Calculated properties

1. Ti2Rh2BiAs (#115): HSEsol lowest optical phonon at the zone centre (negative if imaginary) 100.7 cm⁻¹
2. Ni2CrS4 (#121): vdW-DF-cx volume 17.5 Å³ per atom
3. Pt3C (R-3c): DFT-r2SCAN density 18.39 g/cm³, mean distance to the nearest neighbour 2.104 Å, lattice constant a 5.193 Å, lattice constant c 13.85 Å, mean distance from the Pt site to its 2 nearest neighbours 2.104 Å
4. Ag2CuAl (P4mm): PET-MAD-S 1.6 (machine-learned potential) (remark: doubtful: it relaxed to a cell whose proportions differ from the given one's by over 8%) formation energy -0.04 eV per atom
5. Hf2CN (#129): DFT-PBEsol phonon-limited resistivity at 300 K 11.9 μΩ cm
6. Co4Rh (#87), -1% (001) biaxial strain: DFT-HSE06 theoretical band gap 0.00 eV
7. VRh (Cmmm), +0.8% uniaxial strain along [001]: DFT-r2SCAN volume 13.4 Å³ per atom; vs experiment: unstrained VRh (P4/mmm): volume = 13.58 Å³/atom (diffraction)
8. SrHfO3 (Imma): DFT-PBEsol lowest optical phonon at the zone centre (negative if imaginary) 74.00 cm⁻¹